Calculated properties

Formula; Space group; Method; Result; measured
V2Os; I4/mmm; r²SCAN+rVV10, harmonic; "lowest zone-centre optical mode frequency calculated with r2SCAN (negative if imaginary) 192 1/cm; r2SCAN maximum zone-center phonon frequency without the nonanalytic correction 389 1/cm; DFT (r2SCAN) frequency of the lowest-lying period-doubling lattice mode (imaginary taken as negative) 95 1/cm; phonon ω_min (r2SCAN, negative if imaginary, else 0) 0 1/cm; highest frequency in the r²SCAN phonon dispersion 389 1/cm; avg. phonon freq. (DFT, r2SCAN) 235 1/cm"; -
Rb₂ThBr₆; I4/m; r²SCAN+rVV10, harmonic; "lowest zone-centre optical mode frequency calculated with r2SCAN (negative if imaginary) 19 1/cm; r2SCAN maximum zone-center phonon frequency without the nonanalytic correction 191 1/cm; DFT (r2SCAN) frequency of the lowest-lying period-doubling lattice mode (imaginary taken as negative) 9 1/cm; phonon ω_min (r2SCAN, negative if imaginary, else 0) 0 1/cm; highest frequency in the r²SCAN phonon dispersion 211 1/cm; avg. phonon freq. (DFT, r2SCAN) 84 1/cm"; -
MnP-type nickel monosilicide; -; r²SCAN, harmonic; "lowest zone-centre optical mode frequency calculated with r2SCAN (negative if imaginary) 159 1/cm; r2SCAN maximum zone-center phonon frequency without the nonanalytic correction 413 1/cm; DFT (r2SCAN) frequency of the lowest-lying period-doubling lattice mode (imaginary taken as negative) 112 1/cm; phonon ω_min (r2SCAN, negative if imaginary, else 0) 0 1/cm; highest frequency in the r²SCAN phonon dispersion 413 1/cm; avg. phonon freq. (DFT, r2SCAN) 264 1/cm"; NiSi (Pnma): highest zone-centre phonon = 398 cm⁻¹ (film, Raman scattering at room temperature)
Sr₂HfTiO₆; P4/mbm; r²SCAN, harmonic; "lowest zone-centre optical mode frequency calculated with r2SCAN (negative if imaginary) -162 1/cm; r2SCAN maximum zone-center phonon frequency without the nonanalytic correction 843 1/cm; DFT (r2SCAN) frequency of the lowest-lying period-doubling lattice mode (imaginary taken as negative) -155 1/cm; phonon ω_min (r2SCAN, negative if imaginary, else 0) -162 1/cm; highest frequency in the r²SCAN phonon dispersion 843 1/cm"; -